DFT results

When Cu$_3$BrF$_4$ (space group P$\bar{1}$, triclinic) is calculated with r2SCAN+U, the mean atomic volume is 14 Å³ per atom.
We ran r²SCAN on Ca3YZr2As6 (space group C2/m) and found that its mean atomic volume is 24 Å³ per atom.
In experiments on Rb2KMoF6 (Fm-3m), the volume is 17.69 Å³/atom (diffraction). When Rb2KMoF6 (space group Fm-3m) is calculated with r2SCAN+U, the mean atomic volume is 19 Å³ per atom.
We ran r²SCAN on MnPtAu$_6$ (space group C2/m, monoclinic) and found that its mean atomic volume is 17 Å³ per atom.